DFT results

MgMoO₄ (P2₁/c, no. 14), temperature: 300 / Boltzmann equation in PET-MAD, on a structure that the potential relaxed and DFT didn't / proportion of lattice thermal conductivity due to interband phonon tunnelling at 300 K (Boltzmann transport, machine-learned interatomic potential) 68.90 % / 4ph share of the total scattering rate of heat-carrying phonons at 300 K (phonon BTE with an ML potential) 21.6 % / phonon mean free path at 50% cumulative lattice thermal conductivity at 300 K (BTE, machine-learning potential) 2.1 nm / MLIP lattice thermal conductivity in the a direction at 300 K from the phonon BTE 0.88 W/(m K) / κph,b (300 K, MLIP + BTE) 0.79 W/(m K) / κL along c at 300 K (MLIP-BTE) 0.92 W/(m K)
Sc₂Se₂S(0001) (R3̄m, no. 166) / r2SCAN+rVV10 / ionisation energy 6.75 eV
CuAsTeSe (Pnma) / r2SCAN+rVV10 / cell volume per atom 24.3 Å³/atom
Ba₂CaBi₂ (Cmc2₁, no. 36), temperature: 300 / Boltzmann equation in PET-MAD, on a structure that the potential relaxed and DFT didn't / mean phonon thermal conductivity κph at 300 K from the Peierls-Boltzmann equation with a learned interatomic potential 1.01 W/(m K) / largest eigenvalue of the κl tensor at 300 K (MLIP + BTE) 1.26 W/(m K) / lattice thermal conductivity along the least conductive direction at 300 K (BTE, machine-learned potential) 0.84 W/(m K) / anisotropy factor κ_lat(max)/κ_lat(min) at T = 300 K from the BTE with MLIP force constants 1.49 / isotopically pure mean κL at 300 K (MLIP, BTE) 1.02 W/(m K) / MLIP-BTE average phonon linewidth normalized by frequency at 300 K 1.56 %
Ca2YCu2Si2Se (R-3m), spin-orbit: if heavy / phonons alone in r2SCAN, at 300 K / phonon-limited electrical resistivity at 300 K (r2SCAN, including any spin-orbit correction) 21.75 micro-ohm cm / electron MFP at 300 K (r²SCAN, incl. SOC correction if any) 18.1 nm
TiNiPd₂ (Cmcm, no. 63) / DFT (r2SCAN) / root-mean-square Fermi speed ⟨v_F²⟩^(1/2) 3.06 10⁵ m/s / intraband plasma frequency for a-axis polarisation 2.12 eV / b-axis plasma frequency 1.93 eV / ωp (E ∥ c) 2.36 eV
CdCl2-type NiO₂ / DFT (r2SCAN) / net magnetic moment μ 0.00 Bohr magnetons per atom
CuFeTeSe (Pmm2, no. 25) / DFT (r2SCAN) / calculated VBM–CBM gap 0.19 eV
AlB2-type HfB₂ / DFT (r2SCAN) / shear modulus μ 253 GPa / Young's modulus E 572 GPa; vs measured: shear modulus = 236 GPa (hexagonal, average shear modulus), Young's modulus = 500 GPa (polycrystal)
beta-PbO (Pbcm), gap: own, wavelength: 248, period: 100, width: 30, height: 150 / r2SCAN, with independent particles / refractive index n of the film at 248 nm 2.35 / film extinction coefficient at 248 nm 1.54
HfZrO₃S (P2₁/c, no. 14) / DFT (r2SCAN) / shear modulus μ 91 GPa / Young's modulus E 228 GPa
MnGa₂GeN₄ (I4̄2m, no. 121), temperature: 300 / r2SCAN+rVV10 / four-phonon contribution to the total scattering rate of heat-carrying phonons at 300 K (BTE, r2SCAN) 4.4 % / κ-weighted median phonon MFP (r2SCAN, BTE, 300 K) 357.1 nm
ZrAuAl (F4̄3m, no. 216), temperature: 900, bands: hse06, carriers: holes, doping: 19 / phonons at Γ and the response to a field (r2SCAN) / low-frequency dielectric constant used as input to AMSET 22.8 / polar phonon effective energy ħω_eff 26 meV
AuSi₂As₂P(310) (Cmc2₁, no. 36) / DFT (r2SCAN) / E_surf 0.52 J m⁻²
CaB2C16 (Cm) / DFT (r2SCAN) / incompressibility 111 GPa
MgMo2O7 (P21/c), temperature: 300 / Boltzmann equation in the hybrid HSE06 / mean phonon thermal conductivity at 300 K from Boltzmann transport with the HSE06 hybrid functional 1.33 W/(m K) / lattice thermal conductivity along the least conductive direction at 300 K (BTE, HSE06) 0.79 W/(m K) / HSE06 Boltzmann-transport lattice thermal conductivity anisotropy (highest/lowest direction) at 300 K 2.17 / average fractional linewidth Γ/ω at T = 300 K from the HSE06 phonon BTE 5.71 % / off-diagonal share of the lattice thermal conductivity at 300 K in an HSE06 BTE calculation 36.11 %